Calculated properties

- Mn₅C₂ (manganese carbide) in C2/c, monoclinic, -3% biaxial strain in the (001) plane: MACE-MPA-0 (machine-learned potential) energy relative to the unstrained structure 18.54 meV per atom, direction-averaged in-plane stress σip (positive for tension) -11.23 GPa
- ScGaAl2O6 in P-3m1: DFT (PBE) atomic volume 10.3 A^3/atom
- rock-salt PbTe in Fm-3m, +2.4% uniaxial strain along [001]: DFT (PBE) (remark: without LO-TO splitting) highest Γ-point phonon frequency 42 1/cm [experiment: unstrained PbTe (rock salt, Fm-3m): highest zone-centre phonon 18 cm⁻¹ (5 K, optical spectroscopy)]
- wurtzite MgO in P6₃mc, hexagonal, -2% biaxial strain in the (10-10) plane: DFT (PBE) lowest zone-center optical phonon frequency (negative if imaginary) 188.4 1/cm, mean high-frequency relative permittivity 2.974 [experiment: unstrained MgO (Fm-3m): electronic permittivity 3.01 (single crystal, two-oscillator Lorentz fit, IR reflectance dispersion analysis)]
- TiIrO3 in R3c: DFT (PBEsol) (remark: doubtful: it includes the strain energy of another functional's geometry) enthalpy of formation -1.69 eV per atom
- tungstenite (WS₂) in P6₃/mmc, hexagonal, -0.75% uniaxial strain along [11-20]: SevenNet-l3i5+D3(BJ) (machine-learned potential) lowest zone-center optical phonon frequency (negative if imaginary) 20.01 1/cm
- ordered MoSe₀.₅Te₁.₅ in P3m1, trigonal, +2% uniaxial strain along [11-20]: PBE+D3(BJ) (remark: without LO-TO splitting) highest Γ-point phonon frequency 312 1/cm
- Ba₃In₂O₃Se₃ in Imm2, orthorhombic: LAK computed energy band gap 0.95 eV
- Fe4CdB4Pb in Cmmm, at 16 GPa: DFT (PBE) maximum first-shell B–neighbour separation r_max 1.762 Å, ΔV/V -9.380 %
- TaNbVN3 in P3m1, +3% uniaxial strain along [0001]: DFT-LDA a-axis lattice constant 2.836 Å, lattice parameter c 8.529 Å, density 10.26 g/cm3, mean nearest-neighbor separation 2.151 Å, shortest bond length from V to its first coordination sphere 2.098 Å, maximum first-shell V–neighbour separation r_max 2.105 Å
- ZrTi6PtSi8 in Pm: PET-OMat-S (machine-learned potential) lowest zone-center optical phonon frequency (negative if imaginary) 49.50 1/cm
- AlLuTa₂O₈ (aluminum lutetium tantalum oxide) in P2, monoclinic: DFT (PBEsol) enthalpy of formation -3.12 eV per atom